* tetragonal BiOI (P4/nmm): vdW-DF-cx volume 24.2 Å³ per atom [measured: volume = 24.34 Å³/atom (295 K, diffraction)]
* orthorhombic Ag2CrO4: AM05 volume 13.7 Å³ per atom [measured: volume = 13.99 Å³/atom (diffraction)]
* La4FeSb2Se10 (Pbcm): PBE spin moment of Fe 3.05 μB
* rhombohedral Sb2Te3 (R-3m): PBEsol formation energy -0.12 eV per atom [measured: formation enthalpy = -56.5 kJ/mol, or -0.117 eV/atom (rhombohedral, 298 K)]